DFT results

Co5Pd3 (I4/mmm), neutral Co-on-Pd antisite (next to 10 Co and 2 Pd), 32-atom cell / PBEsol / average DOS within approximately ±0.4 eV of the Fermi level 1.129 states/eV per atom / degree of spin polarisation around E_F -71.00 % / total magnetic moment per cell 41.2 μ_B / maximum spin magnetic moment on a single atom 1.859 μ_B
SnS2 (I-42d), (110) surface, 10.1 Å film / MS0 / conduction band minimum below the vacuum level 4.8 eV; vs experiment: SnS2 (P-3m1): electron affinity 4.24 eV
Mg2GeSiO6 (P2_1/c), neutral Vac_Ge, 40-atom simulation cell / r2SCAN+D3(BJ) / theoretical maximum gap around the Fermi energy 4.242 eV / theoretical gap between the highest occupied and lowest unoccupied levels 0.219 eV
TiCr3Te8 (R-3m), ultrathin sheet, 2L / r2SCAN+rVV10 / net spin moment 0.7 Bohr magnetons per atom
K2LiP (Cmcm) / PBEsol / volume 27 Å³/atom
Cs2AuH5(100) surface (I4mm), 6.2 Å thick film / HSE06 / conduction band minimum below the vacuum level 1.0 eV
La2Au4Zn2AlGa (C222) / optB88-vdW (remark: doubtful: it relaxed to a cell whose proportions differ from the given one's by over 8%) / theoretical energy band gap 0.0 eV
ZrTiN2 (P4mm), P_N (site 3 of 6), 1-in-24 replacement / PBEsol / substitution energy E_sub 4.5 eV
RuRhPtAl3(010) surface (Amm2), 8.3 Å thick film / r2SCAN / average DOS within approximately ±0.2 eV of the Fermi level 0.385 states/eV per atom
Pt8Sn (I4/mmm), (110) surface, 11.8 Å film / optB88-vdW / average DOS within approximately ±0.2 eV of the Fermi level 1.134 states/eV per atom
ZrP2O6F2, H_F in a sheet, 1-in-6 replacement / HSE06 (remark: doubtful) / conduction band minimum below the vacuum level 2.6 eV
AlOCl, neutral Cl vacancy in a sheet, 24-atom cell / HSE06 (remark: doubtful) / ionization potential 6.4 eV
BaPtZnIn(11-20) surface (R3m), 6.7 Å thick film / HISS+SOC / average DOS within approximately ±0.2 eV of the Fermi level 0.289 states/eV per atom
trirutile Ta2VO6, Cu_V, 1-in-4 replacement / PBEsol (remark: not the ground state) / total magnetic moment per cell 8 μ_B / maximum spin magnetic moment on a single atom 1.862 μ_B
Nb2Rh(100) surface (I4/mcm), 9.3 Å thick film / HSE06 / work function φ 3.8 eV
CsH4MnO2F4 (C2/c), neutral Vac_F (site 2 of 2), 24-atom simulation cell / DD-RSH-CAM (remark: doubtful) / theoretical maximum gap around the Fermi energy 7.018 eV
CsKNiC4N4 (C2/c), neutral Vac_N (site 1 of 2), pure-element reservoirs, 44-atom supercell / r2SCAN / formation energy E_f 3.3 eV
AgBS2 (P2_1) / r2SCAN / lowest ω_opt(Γ) (< 0 if imaginary) 34.45 cm-1
MnBiO4(010) surface (Cmmm), 13.5 Å thick film / PET-OMat-S (machine-learned potential) / surface energy γ 0.7 J m-2
RbCuO2 (C2/c), Ba_Rb, 1-in-8 replacement / SevenNet-l3i5 (machine-learned potential) / substitution energy E_sub -2.7 eV
Mg2ZnGa9 (P4/mmm), Cd_Mg, 1-in-4 replacement / HSE06 / average DOS within approximately ±0.4 eV of the Fermi level 0.323 states/eV per atom
Cd3Hg3S5Te (P3m1), Al_Hg (site 3 of 3), 1-in-9 replacement / HSE06 / theoretical gap between the highest occupied and lowest unoccupied levels 0.000 eV
cubic perovskite CsEuF3 / PBEsol / lattice parameter a 4.743 Å; vs experiment: a = 4.78 Å
Fe4NiAl5(110) surface (P4/mmm), 4.0 Å thick film / PBEsol / maximum spin magnetic moment on a single atom 2.158 μ_B